Calculated properties

A-type Eu2O3 (P-3m1)
functional: DFT-PBEsol
density of electronic states g(E) within roughly 0.2 eV on either side of the Fermi level: 1.747 states/eV per atom
near-E_F spin polarization: 100 %
highest spin moment of any atom: 6.046 μ_B

PdPtSi2 (P2_1/m), uniaxial strain ε = -0.5% along [010]
functional: DFT-PBEsol
average volume per atom: 14.7 A^3/atom

NaBaCeAsO6 (F-43m)
functional: DFT-PBEsol
remark: without LO-TO splitting
maximum zone-center phonon frequency (no LO-TO splitting): 757 1/cm

Mg2CdHgTe4 (Cm)
functional: RPBE
electron band mass: 0.11 m0

Pb3CdS4 (Pmmm)
functional: rSCAN
remark: doubtful: it includes the strain energy of another functional's geometry
ΔE_f: -0.67 eV/atom

Li2AuBi (F-43m), at 7.5 GPa
functional: rSCAN
calculated bandgap: 0.00 eV

ordered W0.25Mo0.75S2 (Pmm2), +2.4% biaxial strain parallel to (010), zero out-of-plane strain
functional: PBE+D3(BJ)
electron band mass: 0.61 m0

RuFe5Pt2 (Cmmm), under +2.25% shear between [100] and [010]
functional: DFT (r2SCAN)
density of electronic states g(E) within roughly 0.2 eV on either side of the Fermi level: 0.935 states/eV per atom
near-E_F spin polarization: -46.73 %
highest spin moment of any atom: 3.099 μ_B

Al2Ir (P4/mmm)
functional: DFT (r2SCAN)
ΔE_f: -0.76 eV/atom

LaI3 (P6_3/m)
functional: DFT-PBEsol
average volume per atom: 38.8 A^3/atom

BaSrHf2O6 (P4/mmm), -2% biaxial strain in the (001) plane
functional: DFT-PBEsol
remark: doubtful
reciprocal of the direction-averaged inverse hole effective mass: 1.237 m0

TaZn2 (Fd-3m), +1% [111] uniaxial strain, lateral dimensions fixed
functional: DFT-PBEsol
density of states at the Fermi level: 0.372 states/eV per atom
strain energy E_s: 1.353 meV per atom
axial stress under uniaxial loading (tensile positive): 2.989 GPa

W (Im-3m)
functional: DFT-PBE
density of electronic states g(E) within roughly 0.2 eV on either side of the Fermi level: 0.448 states/eV per atom
Fermi velocity averaged over the Fermi surface: 8.004 10⁵ m/s
intraband plasma frequency ω_p (isotropic average): 7.416 eV
directionally averaged resistivity–mean free path product: 8.593 10⁻¹⁶ Ω m²
expt.: plasma energy = 6.4 eV; W (Im-3m): product of resistivity and mean free path = 10.1 10⁻¹⁶ Ω m² (film, by Fuchs' model, Fuchs-Sondheimer fit of resistivity against thickness)

Li2TaNbO6 (R-3)
functional: DFT-PBE
cell parameter a: 5.208 angstrom
lattice parameter c: 13.85 angstrom
mass density: 5.875 g/cm3
average distance from each atom to its closest neighbor: 1.998 angstrom

SrPbZrTiO6 (P4mm)
functional: DFT (r2SCAN)
remark: doubtful: it includes the strain energy of another functional's geometry
ΔE_f: -3.10 eV/atom

Y4BiAsO4 (C2/m), uniaxial strain ε = -4.5% along [010]
functional: DFT-PBEsol
cell parameter a: 13.60 angstrom
lattice parameter b: 3.638 angstrom
lattice parameter c: 7.739 angstrom
mass density: 6.351 g/cm3
average distance from each atom to its closest neighbor: 2.417 angstrom
distance from arsenic to the closest atom in its first coordination shell: 3.351 angstrom